First-principles data

Compound & Space group & System & Functional & Magnetic moment [μB per atom] & measured \\
\hline
Ni$_6$FeMn & P4/mmm & ε$_{biax}$ = +0.5% in the (001) plane & PBEsol & 1.2 & - \\
potassium hexafluorocobaltate(III) & Fm$\bar{3}$m & (001)-plane biaxial strain: +4.5%, cell clamped out of plane & PBEsol & 0.4 & - \\
sodium ferrite & C2/m & ε$_{biax}$ = -0.5% in the (100) plane & LDA+U & 0.0 & unstrained NaFeO2 (R-3m): saturation moment per atom = 1.25 μB (in a saturating field, pulsed-field magnetization to 25 T) \\
NiMgO$_2$ & R$\bar{3}$m & - & LDA+U & 0.5 & - \\